Simulation summary

When VCrN in P-31m is calculated with mBEEF (remark: doubtful: it includes the strain energy of another functional's geometry), the ΔH<sub>f</sub> is -0.54 eV atom⁻¹.

We ran SCAN on Pb<sub>2</sub>HgSnS<sub>4</sub> in R-3m and found that its effective mass of electrons is 0.24 m_0.

When Sn<sub>5</sub>C<sub>4</sub>O in R-3m is calculated with HSE06, the calculated electronic band gap is 0.00 eV.

When Cd<sub>6</sub>S<sub>5</sub>Te in R3 is calculated with HSE06, the effective mass of electrons is 0.16 m_0.

When CrO2Cl2 in P21 is calculated with MACE-MPA-0+D3(BJ) (machine-learned potential), the average volume per atom is 21.6 A^3/atom.

When CoNi<sub>7</sub>B<sub>4</sub> in Amm2 is calculated with PBEsol, the average volume per atom is 8.5 A^3/atom.

We ran HISS on AsAl<sub>3</sub>N<sub>3</sub>Sb in Cm and found that its average volume per atom is 18.9 A^3/atom.

When CoAu<sub>2</sub>CuIn in P3m1 is calculated with MACE-MPA-0 (machine-learned potential), the average volume per atom is 18.1 A^3/atom.

We ran HSE06 on TiN in P6<sub>3</sub>/mmc (under an applied pressure of 1.5 GPa) and found that its N(E) within ~0.2 eV of E<sub>F</sub> is 0.224 states/eV per atom.

When MgCdHfO<sub>4</sub> in Imma (lattice fixed to that of MgZnHfO<sub>4</sub>) is calculated with GW (G0W0@r²SCAN), the calculated min. direct gap is 5.006 eV.

When CsMnO2 in Fd-3m is calculated with PBEsol+DMFT, the long-time d-shell moment in the paramagnet (maximum over sites) is 3.759 μB and the largest instantaneous d-electron local moment is 3.924 μB.

We ran MACE-MPA-0 (machine-learned potential) on Mg<sub>2</sub>AsBiO<sub>6</sub> in R3 and found that its average volume per atom is 11.8 A^3/atom.

We ran HSE06 on LiMg<sub>2</sub>AlSe<sub>4</sub> in I-4 and found that its calculated electronic band gap is 3.66 eV.

When NbTaInC in P-3m1 is calculated with SevenNet-l3i5 (machine-learned potential), the G<sub>VRH</sub> is 58.93 GPa, the Young's modulus E in the Hill approximation is 157.7 GPa, the elastic stiffness coefficient c<sub>11</sub> is 234.2 GPa, the elastic stiffness coefficient c<sub>12</sub> is 106.8 GPa, the elastic stiffness coefficient c<sub>13</sub> is 131.1 GPa and the elastic stiffness coefficient c<sub>33</sub> is 265.4 GPa.

We ran r2SCAN on VSe in P6<sub>3</sub>/mmc ((0001)-plane biaxial strain: -2%) (remark: not the ground state; doubtful: the average over energy may be far from the value at the Fermi level itself, and can even change the other way) and found that its N(E) within ~0.2 eV of E<sub>F</sub> is 0.079 states/eV per atom.

We ran MACE-MPA-0 (machine-learned potential) on B1 YN (+1.5% axial strain in the [001] direction) and found that its average volume per atom is 15.0 A^3/atom. In the lab, unstrained YN (Fm-3m) shows a volume of 14.50 Å³/atom (diffraction).